{"formula": "NaBO2", "sg": "Amm2", "xc": "MACE-MPA-0 (machine-learned potential)", "highest zone-centre vibration of the computed cell [cm⁻¹]": 1533}
{"formula": "orthorhombic TaTi2Si6", "sg": "#21", "xc": "r²SCAN", "formation energy [eV per atom]": -0.50}
{"formula": "tetragonal BaH2GeO4", "sg": "#122", "xc": "SevenNet-l3i5 (machine-learned potential)", "remark": "without LO-TO splitting", "highest zone-center phonon frequency [cm⁻¹]": 1354}
{"formula": "triclinic K2V5O10", "sg": "#1", "xc": "PBE+U", "volume [Å³ per atom]": 14.8}
{"formula": "trigonal GaScO3", "sg": "#156", "xc": "MACE-MPA-0+D3(BJ) (machine-learned potential)", "volume [Å³ per atom]": 11.9}
{"formula": "GaTe", "case": "sheet, +2% uniaxial strain in its plane, at right angles to a shortest lattice vector", "xc": "HSE", "electron affinity [eV]": 3.56}
{"formula": "rhombohedral Mo6Cr7", "sg": "#166", "xc": "MACE-MPA-0 (machine-learned potential)", "volume [Å³ per atom]": 13.7}
{"formula": "alpha-MnS", "case": "at 12 GPa", "xc": "r2SCAN+rVV10", "remark": "not the ground state", "density of states within about 0.2 eV of the Fermi level [states/eV per atom]": 0.341, "mean Fermi velocity [10⁵ m/s]": 6.014, "spin polarisation near the Fermi level [%]": 24.09, "largest spin moment on one atom [μB]": 4.297, "measured": "MnS (α, Fm-3m) at ambient pressure: ordered moment 5 μB (for Mn, low temperature, neutron diffraction)"}
{"formula": "GeS", "case": "two-dimensional structure, on the lattice of GeSe", "xc": "HSE", "computed band gap [eV]": 2.12}
{"formula": "rocksalt ZnO", "sg": "#225", "case": "-1% biaxial strain in the (111) plane", "xc": "SevenNet-l3i5 (machine-learned potential)", "energy relative to the unstrained cell [meV/atom]": 1.857, "mean in-plane stress, positive in tension [GPa]": -2.945}
{"formula": "cubic PbTiO3", "sg": "Pm-3m", "xc": "PET-OMAD-S (machine-learned potential)", "elastic Debye temperature [K]": 479.1, "measured": "PbTiO3 (P4mm): Debye temperature 337 K (polycrystal, calorimetric, specific heat)"}
{"formula": "tetragonal BaAl2ZrO6", "sg": "#121", "xc": "SevenNet-l3i5 (machine-learned potential)", "lowest optical phonon at the zone centre (negative if imaginary) [cm⁻¹]": -200.5}